DFT results

1. monoclinic ordered Cd₀.₅Zn₀.₅Se in Cm: r2SCAN+rVV10 G 20.6 GPa, Young's modulus 55.5 GPa, Poisson's ratio 0.35, mass per unit volume 5.53 g/cm³, K 60.3 GPa, Ranganathan–Ostoja-Starzewski anisotropy index 1.0
2. tetragonal YFe₄P₂ in P4₂/mnm: DFT (r2SCAN) mean net atomic charge of Y from Bader analysis 1.69 e, mean net atomic charge of Fe from Bader analysis 0.25 e, mean net atomic charge of P from Bader analysis -1.35 e
3. trigonal barium metavanadate in P-31m: DFT (r2SCAN) pressure coefficient of the band gap dE_g/dP 17.4 meV/GPa, calculated bandgap volume deformation potential αV -1.48 eV, calculated direct-gap volume deformation potential aV -1.02 eV, K 84.9 GPa [measured: BaV2O6 (C222): bulk modulus 50 GPa (powder X-ray diffraction in a diamond anvil cell below 4 GPa)]
4. BaAu4In3 in P4/mmm: DFT (r2SCAN) principal EFG component Vzz at the Ba site -4.68 ×10²¹ V/m², electric field gradient asymmetry η at the barium nucleus 0.00, magnitude of the Ba quadrupole coupling constant 26.7 MHz, highest NQR transition frequency for Ba 13.4 MHz
5. triclinic C₂₆H₃₈CuN₄O₈ in P1: r2SCAN+rVV10 compression modulus 14 GPa
6. LaMgCrSnO6 in Pc: r2SCAN+U shifted to the HSE06 gap direct absorption edge (α = 1 μm⁻¹) 4.50 eV, calculated absorption onset energy minus bandgap 0.41 eV, direct absorption edge (α = 10 μm⁻¹) 5.95 eV, coefficient of direct absorption for 589 nm light 0.00 per μm, theoretical maximum power conversion efficiency of a 0.5 μm thick solar cell from direct absorption 0.0 %
7. orthorhombic Mn₃GeC in Cmcm: DFT (r2SCAN) elastic stiffness constant C11 236 GPa, elastic stiffness constant C12 83.6 GPa, elastic stiffness constant C13 74.9 GPa, elastic stiffness constant C22 190 GPa, elastic stiffness constant C23 84.9 GPa, elastic stiffness constant C33 238 GPa
8. monoclinic barium zirconium sulfide in C2/m: r2SCAN+rVV10 electron density-of-states effective mass 0.30 m_e, effective density of states in the conduction band at 300 K 4.1e+18 cm^-3, energy offset of the second conduction band from the first 1.51 eV, hole effective mass 0.72 m_e, density of states effective mass of holes 2.2 m_e, VB effective density of states at 300 K 8.3e+19 cm^-3
9. CrHfF6 in I4/mmm: r2SCAN+U (remark: Some of its fitted couplings may be false, so none of these values can be relied on) Weiss temperature -4.6 K
10. rhombohedral Ba₂Mg₁₅Al₂ in R-3m: DFT (r2SCAN) shortest Al–Al bond length 2.78 Å, shortest Mg–Mg bond length 3.00 Å, shortest Ba–Al distance 3.71 Å
11. Fr2KPbF6 in Fm-3m: DFT (r2SCAN) energy above the hull (EAH) 16 meV atom⁻¹, mass per unit volume 6.07 g/cm³, energy of formation including the spin-orbit interaction -2.660 eV per atom
12. Cr2Rh3Ir3 in Pmmm, 193Ir Mössbauer spectrum: DFT (r2SCAN) average Mössbauer isomer shift (IS) referenced to iridium metal 0.93 mm/s
13. Y3PtAg2 in P-3m1: DFT (r2SCAN) formation enthalpy -0.66 eV per atom
14. tetragonal MnGaRhO₆ in P4₂nm: r2SCAN+U mean net atomic charge of Mn from Bader analysis 2.06 e, mean net atomic charge of Ga from Bader analysis 2.05 e, mean net atomic charge of Rh from Bader analysis 1.87 e, mean net atomic charge of O from Bader analysis -1.00 e
15. C24H26N4O14 in P-1: r2SCAN+rVV10 n(N 2p) per atom summed over filled states 2.7, occupied N 2p band center relative to the valence band maximum -5.28 eV
16. AcIrH4 in C2/c: DFT (r2SCAN) B/G ratio 3.03, longitudinal sound velocity vL 3.30 km/s, transverse sound velocity 1.58 km/s, average elastic wave velocity vm 1.78 km/s, ΘD 230 K, minimum lattice thermal conductivity 0.68 W m-1 K-1
17. Rb3LaHo2Se6 in C2/m: r2SCAN+rVV10 n(Se 4p) per atom summed over filled states 4.9, occupied Se 4p band center relative to the valence band maximum -1.37 eV
18. tetragonal NbAg₄Zn₅ in P4/mmm: DFT (r2SCAN) Nb 4d projected DOS at the Fermi level (states/eV per Nb atom) 0.85, Ag 4d projected DOS at the Fermi level (states/eV per Ag atom) 0.037, Zn 3d projected DOS at the Fermi level (states/eV per Zn atom) 0.007
19. monoclinic Na₃PaTi₂Te₆ in C2/m: r2SCAN+rVV10 principal EFG component Vzz at the Ti site 3.53 ×10²¹ V/m², electric field gradient asymmetry η at the titanium nucleus 0.07, magnitude of the Ti quadrupole coupling constant 21.1 MHz, highest NQR transition frequency for Ti 4.52 MHz
20. orthorhombic dibarium silicide in Pnma: DFT (r2SCAN) effective mass of electrons along the crystallographic b axis 0.21 m_e, conduction-band effective mass along a 0.31 m_e, me*[001] 0.72 m_e
21. monoclinic LiNpMo₂O₈ in C2: DFT (r2SCAN) absolute local spin moment on Np including SOC 3.19 Bohr magnetons
22. monoclinic Hg₂(CN₂)Cl₂ in P2₁/c: r2SCAN shifted to the HSE06 gap direct absorption edge (α = 1 μm⁻¹) 3.65 eV, calculated absorption onset energy minus bandgap 0.57 eV, direct absorption edge (α = 10 μm⁻¹) 4.37 eV, coefficient of direct absorption for 589 nm light 0.00 per μm, theoretical maximum power conversion efficiency of a 0.5 μm thick solar cell from direct absorption 0.8 %
23. PdAg4Au in C2/m: DFT (r2SCAN) average Bader volume of Pd 17.0 Å³, average Bader volume of Ag 16.2 Å³, average Bader volume of Au 19.4 Å³
24. K4GeO3(NH2)2 in P21/c: DFT (r2SCAN) G 12.3 GPa, Young's modulus 31.9 GPa, Poisson's ratio 0.30, mass per unit volume 2.51 g/cm³, K 26.5 GPa, Ranganathan–Ostoja-Starzewski anisotropy index 0.50